We ran HSE06@PBE on the (1 1 0) NbNO surface in I4_1md (slab thickness = 4.2 Å) and found that its electron affinity is 3.82 eV.
When the (11-20) ordered PbSe0.5Te0.5 surface in R-3m (slab thickness = 6.8 Å) is calculated with r²SCAN (remark: doubtful: so small a gap may close between the k-points), the calculated bandgap is 0.07 eV. In experiments on bulk PbSe0.5Te0.5 (alloy, Fm-3m), the band gap is 0.3 eV (300 K, optical gap).
We ran PBEsol on Ti12In2GaSn in P-6m2 and found that its bulk modulus B is 123 GPa.
We ran LDA on a germanium atom occupying a silicon lattice site in cubic silicon diphosphide (1 out of 8) and found that its density of states within about 0.4 eV of the Fermi energy is 0.146 states/eV per atom.
We ran LDA on the neutral sulfur vacancy (site 3 of 3) in MoSTe in Cm (27-atom cell, chemical potentials of the pure elements) (remark: doubtful: it includes the strain energy of another functional's geometry) and found that its formation energy is 3.88 eV.
We ran PBEsol on Sn3Si5GeC9 in P31m and found that its electron band mass is 0.31 m0.
We ran PBEsol on a tungsten atom occupying a molybdenum lattice site in TiMoCN in P3m1 (1 out of 9) and found that its density of states within about 0.4 eV of the Fermi energy is 0.654 states/eV per atom.
We ran PET-MAD-S 1.6 (machine-learned potential) on ordered SnSe0.5S0.5 in P4/mmm (remark: doubtful: the cell and its end members may not have kept one structure) and found that its mixing energy relative to SnSe and SnS in the Fm-3m structure is 12.95 meV/atom.
We ran PBEsol on YPtSb in F-43m and found that its mean atomic volume is 23.2 A^3/atom. In the lab, it shows a volume of 23.05 Å³/atom (diffraction).
When ordered Sn0.25Si0.25Ge0.5 in R3m is calculated with optB88-vdW, the density of states within about 0.2 eV of the Fermi energy is 0.043 states/eV per atom.
When ordered Hf0.25Zr0.75N in Pmmm is calculated with PET-OMat-S (machine-learned potential), the formation energy from the elements is -1.82 eV/atom.
When the neutral tellurium vacancy (site 1 of 6) in a sheet of Bi3SbTe6 (simulation box of 20 atoms) is calculated with HSE06, the electron affinity is 4.33 eV.
We ran PBE+D3(BJ) on TiSnS2Se2 in C2/m and found that its mean atomic volume is 22.2 A^3/atom.
When 4H-lead(II) iodide is calculated with HSE06@PBE, the calculated bandgap is 2.82 eV. Experiment gives PbI2 (P63mc) a band gap of 2.39 eV (film, differential reflectance).
We ran PW91 on the (0 0 1) NaCl-type strontium sulphide surface (slab thickness = 17.9 Å) and found that its electron affinity is 2.17 eV.
When neutral antisite sulfur on the selenium sublattice in ordered InSe0.5S0.5 in Pmn2_1 (simulation box of 32 atoms) is calculated with HSE06@PBE (remark: doubtful), the calculated widest gap in the density of states around EF is 1.458 eV and the calculated HOMO-LUMO gap is 1.458 eV.
We ran optB86b-vdW on Sn2GeSeTe2 in P3m1 and found that its electron band mass is 0.40 m0.
We ran LDA on the (11-20) ordered Hf0.5Zr0.5N surface in P-6m2 (slab thickness = 6.2 Å) and found that its mean nearest-neighbour distance is 2.114 angstrom, its film thickness t from the outermost nuclear positions is 4.666 angstrom and its shortest interatomic distance is 2.050 angstrom.
When hcp rhenium is calculated with PBEsol, the density of states within about 0.2 eV of the Fermi energy is 0.780 states/eV per atom.
We ran PBE on the neutral zirconium vacancy in cubic zirconium monocarbide (32-atom host supercell, Zr-rich regime) and found that its formation energy is 8.98 eV.
When an isolated sheet of orthorhombic antimony triselenide (thickness 1 layer) is calculated with HSE06@PBE, the ionization potential (IP) is 5.49 eV. As measured, Sb2Se3 (orthorhombic, Pbnm setting, Pnma) has an ionisation energy of 5.13 eV ((100) face, XPS valence band edge and secondary electron cut-off).
We ran MACE-MPA-0 (machine-learned potential) on the neutral arsenic vacancy in Mg2AsI in R3m (28-atom cell, chemical potentials of the pure elements) and found that its formation energy is 2.12 eV.
We ran PBE on ordered CdSe0.5S0.5 in P-4m2 and found that its calculated widest gap in the density of states around EF is 0.748 eV and its calculated HOMO-LUMO gap is 0.748 eV.
When the (11-20) BeCdHgSe3 surface in P3m1 (slab thickness = 6.1 Å) is calculated with r²SCAN, the electron affinity is 4.14 eV.